Compound & Space group & Case & Method & Remark & Result & expt. \\
\hline
SnPtSe4 & P2/m, no. 10 & two-dimensional crystal, 2L & r2SCAN+SOC & - & conduction band minimum below the vacuum level 4.79 eV & - \\
SnGe3 & P6_3mc, no. 186 & neutral interstitial Sn, calculated in a cell of 32 atoms & TPSS & - & density of states within about 0.4 eV of the Fermi energy 0.221 states/eV per atom & - \\
Ga3PAsSb & P3m1, no. 156 & - & MS2 & doubtful: it includes the strain energy of another functional's geometry & enthalpy of formation -0.24 eV atom⁻¹ & - \\
ZrNbS3Te & P3m1, no. 156 & Al dopant on a Zr site, site fraction 1/4 & PBE+D3(BJ) & - & density of states within about 0.4 eV of the Fermi energy 0.481 states/eV per atom & - \\
PbCdTe2 & R-3m, no. 166 & In dopant on a Pb site, site fraction 1/7 & DFT (LDA) & - & cell parameter a 4.338 Å; c 21.20 Å; average nearest-neighbor distance at the 6-coordinate dopant site 3.084 Å; relative change in mean atomic volume -1.062 % & - \\
Ga2Al2SiO8 & C2/m & neutral Li interstitial, 39-atom cell, from the pure elements & DFT (LDA) & doubtful: it includes the strain energy of another functional's geometry & formation energy E_f 0.31 eV & - \\
silver(I) nitrite (AgNO2) & Imm2, no. 44 & two-dimensional crystal, 1L nanosheet & DFT (LDA) & - & energy of cleavage 0.79 J m⁻² & - \\
Ga2AlN3 & P3m1, no. 156 & (11-20) slab, 6.3 Å slab & HSE06@PBE & - & calculated direct gap E_g,dir 3.236 eV & Ga2AlN3 (alloy, P63mc): band gap 4.09 eV (film, photoluminescence peak) \\
Mg2GaAl3O8 & R-3m, no. 166 & Ge dopant on an Al site, site fraction 1/6 & DFT (r2SCAN) & - & ΔE_sub 6.51 eV & - \\
cadmium metal (Cd) & - & (111)-oriented slab, approx. thickness 13 Å, Sn instead of the outermost Cd & rSCAN & doubtful & density of states within about 0.2 eV of the Fermi energy 0.442 states/eV per atom & - \\
WC-type tantalum mononitride & - & - & DFT (r2SCAN) & - & V/N 10.8 A^3/atom & volume 10.78 Å³/atom (diffraction) \\
InGaAl3As5 & R3m, no. 160 & (11-20) slab, 8.2 Å slab & DFT (PBE) & - & specific surface energy 0.57 J m⁻² & - \\
Hf2TiSiO8 & I-4m2, no. 119 & - & DFT (PBE) & - & average electronic part of the relative permittivity 4.458; orientationally averaged refractive index in the long-wavelength limit 2.111; linear birefringence (e-ray index minus o-ray index) 0.155 & - \\
InGaZnO4 & R3m & - & HSE06+D3(BJ)-ATM & - & calculated E_gap 2.79 eV & InGaZnO4 (R-3m): band gap 3.5 eV (single crystal) \\
elemental silicon-I & - & (110) slab, film thickness: 9.7 Å, termination: H & hybrid DFT (HSE06) & - & calculated direct gap E_g,dir 1.742 eV & bulk Si (Fd-3m): smallest direct gap 3.4 eV (300 K) \\
Hf2Zr2NbC3N2 & Imm2, no. 44 & - & DFT (PBEsol) & - & calculated E_gap 0.00 eV & - \\
ZrPtSn & F-43m & - & r2SCAN+D3(BJ) & doubtful: it includes the strain energy of another functional's geometry & enthalpy of formation -1.16 eV atom⁻¹ & - \\
2H-gallium(III) phosphide & - & C dopant on a P site, site fraction 1/18 & DFT (PBEsol) & - & calculated largest gap near E_F 1.323 eV; calculated HOMO-LUMO gap 0.000 eV & GaP (P63mc): band gap 2.19 eV (nanostructure, film, 10 K, photoluminescence excitation) \\
Sc6CdIn & P-6m2, no. 187 & - & DFT (r2SCAN) & doubtful: the average over energy may be far from the value at the Fermi level itself, and can even change the other way & density of states within about 0.4 eV of the Fermi energy 1.240 states/eV per atom & - \\
Au & Im-3m & (111) surface, 12.4 Å film & PET-OMAD-S (machine-learned potential) & - & specific surface energy 1.20 J m⁻² & Au (fcc, Fm-3m): mean surface energy 1.4 J/m² (solid surface tension) \\
TiMoAlC & P-3m1, no. 164 & - & PET-MAD-S 1.6 (machine-learned potential) & - & V/N 13.6 A^3/atom & - \\
GeSb2S2Te2 & R3m, no. 160 & two-dimensional crystal, 2L & TPSS & - & calculated E_gap 0.00 eV & - \\
ZnCd3Se4O12 & P-1, no. 2 & - & SevenNet-0 (machine-learned potential) & - & enthalpy of formation -1.03 eV atom⁻¹ & - \\
W2AlSi3 & P4mm, no. 99 & Sn dopant on a Si site (next to 4 Al, 1 Si and 5 W), site fraction 1/12 & optB88-vdW & doubtful: it includes the strain energy of another functional's geometry & ΔE_sub 1.94 eV & - \\